Computed values

Crystal, Space group, Case, expt., Theory, Remark, Result
tetragonal LiBiO2, P4mm, -, -, r2SCAN, -, calculated bandgap energy 1.8 eV
orthorhombic Cu3Sn, Pmmn, +0.8% biaxial strain in the (001) plane, -, MACE-MPA-0 (machine-learned potential), -, E_strain 0.762 meV per atom; average in-plane stress (tensile positive) 1.050 GPa
rhombohedral BeSnAs2, R3m, -, -, PBE, -, heat of formation -0.1 eV per atom
TiGeO4, Cmmm, +2% biaxial strain in the (100) plane, -, B3LYP, -, "calculated direct gap Eg,dir 2.903 eV"
tetragonal NaAgPdH4, I-4m2, -, -, PBE, -, heat of formation 0.0 eV per atom
rhombohedral iron(III) fluoride, R-3c, -, -, revPBE, not the ground state; doubtful, average electron effective mass 2.00 m₀
Mg2Mn5GeC2, P4/mbm, -, -, PBE, -, unit-cell edge length a 9.017 Å; unit cell dimension c 2.802 Å
tetragonal La2ZnSiO6, P4/mmm, -, -, SevenNet-l3i5 (machine-learned potential), -, V/N 12 Å^3/atom
trigonal Ti2MoCN2, P3m1, -, -, LAK, doubtful: it includes the strain energy of another functional's geometry, heat of formation -1.1 eV per atom
Au, Im-3m, -, "Au (Fm-3m): volume = 16.88 Å³/atom (293 K, diffraction)", LDA, doubtful, V/N 17 Å^3/atom
orthorhombic TiVGe2, Cmmm, -, -, revPBE, -, calculated bandgap energy 0.0 eV
zinc-blende cadmium selenide, -, -, "zone-centre TO phonon = 169 cm⁻¹ (zincblende, 300 K)", PBE, without LO-TO splitting, highest phonon wavenumber at q = 0 (without LO–TO splitting) 156 cm-1
HfNbCSi, R3m, -, -, PBEsol, -, density of states within about 0.2 eV of the Fermi energy 0.644 states/eV per atom; mean Fermi velocity ⟨vF⟩ 3.773 10⁵ m/s
γ′-Fe4C, Pm-3m, spins ferromagnetic, -, PBE, -, V/N 11 Å^3/atom
carbon (C), -, two-dimensional crystal, -, PET-OMat-S (machine-learned potential), -, mean in-plane stiffness (2D Young's modulus) 333.0 N/m
monoclinic Sn4Se5S3, Cm, +2% biaxial strain in the (010) plane, -, PET-MAD-S 1.6 (machine-learned potential), -, V/N 26 Å^3/atom